Simulation summary

When Pb7SSe4Te2 [R-3m, no. 166] (+1.6% uniaxial strain along [11-20], other dimensions held) is calculated with r2SCAN (remark: doubtful), the hole eff. mass (directional harmonic avg.) is 0.146 m_0. Experimentally, Tl2MoNaF6 (Fm-3m) has a volume of 16.17 Å³/atom (diffraction). When Tl2MoNaF6 [Fm-3m, no. 225] is calculated with MS1, the V/N is 16.3 A^3/atom. When NiRuGe2 [P21/m] is calculated with PET-OMat-S (machine-learned potential), the K0 is 153 GPa. When RuRb4O4 [C2/m, no. 12] is calculated with r2SCAN, the V/N is 21.3 A^3/atom. When Ge (Fd-3m) is measured, the volume is 22.64 Å³/atom (298 K, diffraction). We ran HSE06 on germanium (Ge) [R-3m, no. 166] and found that its V/N is 19.2 A^3/atom. We ran rVV10 on SnCdSeTe [Amm2, no. 38] (remark: without LO-TO splitting) and found that its ω_max(Γ) is 157 cm^-1. We ran TPSS on In2B2PSb3 [P-4m2, no. 115] and found that its electronic DOS in a window of about ±0.2 eV centered on the Fermi energy is 0.083 states/eV per atom. When VCo [Pm-3m, no. 221] is calculated with LAK, the net magnetization is 0.99 μB per atom. We ran HSE03 on VTa2HfS8 [P2/m, no. 10] and found that its maximum local spin moment is 1.772 μ_B. We ran r2SCAN on mercuric fluoride (HgF2) [Pnma, no. 62] (remark: doubtful: two programs disagree under PBEsol) and found that its hole eff. mass (directional harmonic avg.) is 4.263 m_0. We ran PET-OMat-S (machine-learned potential) on Bi3SbV4O16 [P2] (-1.6% biaxial strain in the (100) plane) and found that its V/N is 13.5 A^3/atom. When FeTi5 [C2/m, no. 12] is calculated with SevenNet-l3i5 (machine-learned potential) (remark: without LO-TO splitting), the ω_max(Γ) is 265 cm^-1. When In3S4 [Cmmm, no. 65] (-3% uniaxial strain along [010], other dimensions held) is calculated with r2SCAN, the calculated bandgap is 0.00 eV. When Zr5TaGe4 [P4/m] (+2% biaxial strain in the (001) plane, other dimensions held) is calculated with r2SCAN, the ⟨dNN⟩ is 2.739 Å, the shortest Zr nearest-neighbour distance is 2.768 Å and the longest Zr–X distance (X = first-shell neighbor) is 2.932 Å. When HgFeCd2Te4 [Pmm2, no. 25] is calculated with BEEF-vdW, the calculated bandgap is 0.00 eV. We ran HSE06 on titanium orthosilicate (TiSiO4) [F-43m, no. 216] (remark: without LO-TO splitting) and found that its ω_max(Γ) is 1110 cm^-1.